SnHf3O8 (Pmm2, no. 25), -1% uniaxial deformation along [100] by PBEsol => electron effective mass m* 0.44 m0
V2Li3NaF12 (P1, no. 1) by PBE+U => maximum spin magnetic moment on a single atom 0.980 Bohr magnetons
LiSrLaHf3O9 (P3m1) by MACE-MPA-0 (machine-learned potential) => atomic volume 14.1 Å³ per atom
AlCr2VO6 (R3, no. 146) by HSE06 (remark: not the ground state) => net magnetization 0.80 Bohr magnetons per atom
MoWO6 (P4mm, no. 99), biaxially strained by -1% in the (001) plane by PBEsol => cell parameter a 5.251 Å, unit cell dimension c 4.004 Å, mass density 5.652 g cm⁻³, average nearest-neighbor distance 1.807 Å, distance from oxygen to the closest atom in its first coordination shell 1.713 Å, longest O bond length in the first coordination shell 1.888 Å
GeBiSbS4, sheet by AM05 (remark: doubtful) => vacuum work function 5.87 eV
TiMgO3 (P4mm, no. 99) by PBE+U => calculated band gap 3.37 eV; vs lab value: TiMgO3 (R-3): band gap = 3.7 eV (298 K)
Pt2Sn2S7Se (P3m1, no. 156) by PBE+D3(BJ) => atomic volume 20.4 Å³ per atom
TiWO4 (Cmmm, no. 65) by CHGNet 0.3.0 (machine-learned potential) (remark: doubtful: it relaxed to a cell whose proportions differ from the given one's by over 8%) => atomic volume 11.6 Å³ per atom
CoAgF4 (P2_13, no. 198) by PBE+U => ΔH_f -1.60 eV per atom
NbLiO3 (P4/mbm, no. 127) by MACE-MPA-0 (machine-learned potential) => ΔH_f -2.53 eV per atom; vs lab value: NbLiO3 (R3c): formation enthalpy = -1338 kJ/mol
CrTiC2 (R-3m, no. 166) by MACE-MPA-0 (machine-learned potential) => lowest optical-branch frequency at the BZ center (negative for an imaginary mode) 151.2 cm^-1
SnTaSe4 (P2/m, no. 10) by LDA => atomic volume 23.6 Å³ per atom
Ni3Hf (P6_3/mmc, no. 194) by r2SCAN => ΔH_f -0.50 eV per atom
In5ScN6 (P31m), on the lattice of In5AlN6 by r2SCAN => elastic stiffness c13 137.9 GPa, elastic stiffness c33 245.5 GPa, elastic stiffness c44 46.12 GPa, ν (Hill average) 0.374, v_L (polycrystal) 6.049 km s⁻¹, polycrystalline shear wave velocity 2.712 km s⁻¹
TiSe (P6_3/mmc, no. 194) by PBE => atomic volume 17.3 Å³ per atom; vs lab value: volume = 17.06 Å³/atom (diffraction)
Ge4SSeTe2 (Pm) by LDA+SOC (remark: doubtful: it includes the strain energy of another functional's geometry) => ΔH_f -0.12 eV per atom
NiIrSi2 (Pmn2_1, no. 31) by LDA => density of states within about 0.2 eV of the Fermi energy 0.165 states/eV per atom
Au3Pt4 (R3m, no. 160) by LDA => atomic volume 15.6 Å³ per atom
GaInN2 (P3m1, no. 156) by GFN1-xTB (tight binding) (remark: without LO-TO splitting) => maximum zone-center phonon frequency (no LO-TO splitting) 466 cm^-1
Fe4Co (Fmmm, no. 69) by PBEsol => mass density 8.588 g cm⁻³, average nearest-neighbor distance 2.415 Å, cell parameter a 2.784 Å, cell parameter along the b axis 3.961 Å, unit cell dimension c 19.80 Å, average Co-site bond length (8 nearest neighbors) 2.416 Å
In2S3 (R-3c), +3% biaxial strain in the (11-20) plane by GW (G₀W₀@PBEsol) => calculated smallest direct gap 0.958 eV; vs lab value: unstrained In2S3 (β, I41/amd): smallest direct gap = 2.03 eV (300 K, optical)
InMo6S8 Chevrel phase, biaxially strained by -1.5% in the (0001) plane by PBEsol => elastic strain energy 2.010 meV per atom, avg. in-plane stress (+ = tension) -1.132 GPa
Cu2S (Pn-3m, no. 224) by WC => calculated band gap 1.53 eV; vs lab value: Cu2S (chalcocite, orthorhombic): band gap = 1.2 eV (direct)